DFT results

We ran r2SCAN on Ba2Zn6Ge3 (P-62m) and found that its volume is 21.5 Å³ per atom.
When hexagonal RhB is calculated with r2SCAN, the volume is 10.1 Å³ per atom.
When Ag2SnTe2S (Cc, no. 9) is calculated with r2SCAN, the volume is 30.2 Å³ per atom.
We ran r2SCAN+rVV10 on Ho4SiTe3 (Cmmm, no. 65) and found that its volume is 27.4 Å³ per atom.
When In8Al23BiP32 (P-42m, no. 111) is calculated with r2SCANh, the volume is 21.9 Å³ per atom.
When V3B4 (Immm, no. 71) (NM calculation) is calculated with r2SCAN, the volume is 8.4 Å³ per atom. Experimentally, V3B4 (Immm) has a volume of 8.62 Å³/atom (295 K, diffraction).
When Li2ZrO3 (C2/m, no. 12) is calculated with r2SCAN, the volume is 10.3 Å³ per atom.
We ran r2SCAN+rVV10 on Ag2SiTe3 (Cmc21) and found that its volume is 29.9 Å³ per atom.
When Li7Ni5V6O24 (P-1, no. 2) is calculated with r2SCAN+U, the volume is 9.8 Å³ per atom.
We ran r2SCAN on Sr3P4 (Fdd2, no. 43) and found that its volume is 26.1 Å³ per atom. Experimentally, Sr3P4 (Fdd2) has a volume of 25.90 Å³/atom (diffraction).
When Mo3B2 (P4/mbm) is calculated with r2SCAN, the volume is 11.4 Å³ per atom.
We ran r2SCAN on La4SiO2 (Cmcm, no. 63) and found that its volume is 22.7 Å³ per atom.
We ran r2SCAN on RhInSb (F-43m, no. 216) and found that its volume is 21.3 Å³ per atom.
When Ba3BiAs4 (Immm, no. 71) is calculated with r2SCAN+rVV10, the volume is 33.3 Å³ per atom.
When La2AuSi3 (Fmmm, no. 69) is calculated with r2SCAN, the volume is 22.5 Å³ per atom.
When Ti2Ga (P63/mmc, no. 194) is calculated with revTPSS, the volume is 15.7 Å³ per atom. In the lab, it shows a volume of 16.15 Å³/atom (diffraction).
When Fe2CoB2 (P4/mbm, no. 127) is calculated with r2SCAN, the volume is 8.6 Å³ per atom.
When Th5BSb4 (I4/m, no. 87) is calculated with r2SCAN+rVV10, the volume is 30.1 Å³ per atom.
We ran r2SCAN+rVV10 on CaF2-type PtAl2 and found that its volume is 17.1 Å³ per atom. When PtAl2 (Fm-3m) is measured, the volume is 17.20 Å³/atom (diffraction).
When Hf2BiN (P63/mmc) is calculated with r2SCAN, the volume is 17.6 Å³ per atom.
When Ba2La4CuPtO10 (Cmmm, no. 65) is calculated with r2SCAN, the volume is 15.5 Å³ per atom.
We ran r2SCAN on Lu2MgS4 (Pnma, no. 62) and found that its volume is 21.9 Å³ per atom. Experiment gives Lu2MgS4 (Fd-3m) a volume of 23.44 Å³/atom (diffraction).
We ran r2SCAN on YNiGa5 (P4/mmm) and found that its volume is 17.2 Å³ per atom.
When MgB4 (Pnma, no. 62) is calculated with r2SCAN, the volume is 8.9 Å³ per atom. As measured, it has a volume of 9.04 Å³/atom (diffraction).
When Fe13Si2 (P-1, no. 2) is calculated with r2SCAN, the volume is 11.5 Å³ per atom.
When BaMgSbF (P4/nmm, no. 129) is calculated with r2SCAN, the volume is 26.1 Å³ per atom.
We ran r2SCAN on half-Heusler ScPdSb and found that its volume is 21.3 Å³ per atom.
When ScInTe3 (R3m) is calculated with rev-vdW-DF2, the volume is 33.4 Å³ per atom.
We ran r2SCAN on YZr15N16 (Im-3m) (no spin) and found that its volume is 12.2 Å³ per atom.
We ran r2SCAN+rVV10 on chalcopyrite AgAlSe2 and found that its volume is 24.3 Å³ per atom. Measurements on it find a volume of 23.83 Å³/atom (diffraction).
We ran r2SCAN on Ca4PtCu3 (Pmm2, no. 25) and found that its volume is 23.4 Å³ per atom.
When Hf2IrAl8 (P4/mmm, no. 123) is calculated with r2SCAN, the volume is 16.8 Å³ per atom.